First-principles data

Q: What does GGA-PBEsol give for LiMgAs (P4/nmm) (on the lattice of LiMgSb)?
A: The bulk modulus K is 19 GPa.

Q: What does SevenNet-0 (machine-learned potential) give for ordered AlP0.5As0.5 (P-4m2)?
A: The bulk modulus K is 83 GPa.

Q: What does PBE+D3(BJ) give for Bi2O2Se (I4/mmm)?
A: The bulk modulus K is 83 GPa.

Task: estimate the SevenNet-l3i5 (machine-learned potential) result for orthorhombic platinum monosilicide.
Answer: bulk modulus K 156 GPa

Task: estimate the PET-OMat-S (machine-learned potential) result for Co4TiAl3 (Im-3m).
Answer: bulk modulus K 172 GPa

Task: estimate the GGA-PBEsol result for spinel copper(II) aluminate (on the lattice of CuGa2O4).
Answer: bulk modulus K 131 GPa

Task: estimate the GGA-PBE result for chromium(III) nitride (I4/mmm).
Answer: bulk modulus K 246 GPa
In the lab, CrN (Pnma) shows a bulk modulus of 243 GPa (zero-pressure modulus from compression).

Task: estimate the PET-OMat-S+D3(BJ) (machine-learned potential) result for ordered InP0.5As0.5 (Cm).
Answer: bulk modulus K 59 GPa

Task: estimate the PET-OMat-S (machine-learned potential) result for Fe3Pd (P-3m1).
Answer: bulk modulus K 141 GPa

Q: What does PET-OMat-S (machine-learned potential) give for YScSi (I4/mmm)?
A: The bulk modulus K is 70 GPa.

Q: What does SevenNet-0 (machine-learned potential) give for Nb2S5 (I4/mmm)?
A: The bulk modulus K is 68 GPa.

Q: What does MACE-MPA-0 (machine-learned potential) give for C15 NaAu2?
A: The bulk modulus K is 58 GPa.

Q: What does SevenNet-0 (machine-learned potential) give for HfZr3N4 (Pm-3m)?
A: The bulk modulus K is 267 GPa.

Q: What does SevenNet-l3i5+D3(BJ) (machine-learned potential) give for Pb2CaI6 (P3m1)?
A: The bulk modulus K is 13 GPa.

Q: What does GGA-PBE give for zinc blende ZnTe?
A: The bulk modulus K is 43 GPa.
In the lab, it shows a bulk modulus of 51 GPa (zincblende).

Q: What does GGA-PBEsol give for rock-salt TiC (Fm-3m)?
A: The bulk modulus K is 269 GPa.
In experiments on it, the bulk modulus is 242 GPa (rock-salt).

Task: estimate the GGA-PBEsol result for FeRhAl2 (Fm-3m) (on the lattice of LiRhAl2).
Answer: bulk modulus K 140 GPa

Task: estimate the SevenNet-l3i5 (machine-learned potential) result for La2HgSnO6 (R-3).
Answer: bulk modulus K 85 GPa

Q: What does PET-OMat-S (machine-learned potential) give for ordered NiGe0.5Si0.5 (P21)?
A: The bulk modulus K is 144 GPa.

Task: estimate the PET-OMAD-S (machine-learned potential) result for ordered InP0.5Sb0.5 (P3m1).
Answer: bulk modulus K 50 GPa

Q: What does MACE-MPA-0 (machine-learned potential) give for HfMoN2 (P-6)?
A: The bulk modulus K is 202 GPa.

Task: estimate the non-SCC DFTB (tight binding) result for 2H-carborundum (started as wurtzite).
Answer: bulk modulus K 195 GPa
Measurements on SiC (phase not stated) find a bulk modulus of 227 GPa.

Task: estimate the PET-OMat-S (machine-learned potential) result for Na4VO4 (I-4).
Answer: bulk modulus K 34 GPa

Q: What does DFT-LDA give for alpha-elemental tin?
A: The bulk modulus K is 45 GPa.
Measurements on it find a bulk modulus of 42.5 GPa (semiconducting form).

Task: estimate the SevenNet-l3i5 (machine-learned potential) result for Cr2Ga (I4/mmm).
Answer: bulk modulus K 163 GPa

Q: What does PET-OMat-S (machine-learned potential) give for ThPtPb (P-62m)?
A: The bulk modulus K is 107 GPa.

Q: What does MACE-MPA-0+D3(BJ) (machine-learned potential) give for LaSc4InN6 (C2/m)?
A: The bulk modulus K is 173 GPa.

Q: What does MACE-MPA-0 (machine-learned potential) give for GeSi4C5 (P3m1)?
A: The bulk modulus K is 206 GPa.

Task: estimate the GGA-PBEsol result for LiZnPTe4 (I-4).
Answer: bulk modulus K 20 GPa

Task: estimate the SevenNet-0 (machine-learned potential) result for In6AsSb5 (P3m1).
Answer: bulk modulus K 38 GPa

Q: What does SevenNet-l3i5 (machine-learned potential) give for Li2AuAl3O6 (C2/m)?
A: The bulk modulus K is 142 GPa.

Task: estimate the GGA-PBE result for InBr (Cmcm).
Answer: bulk modulus K 13 GPa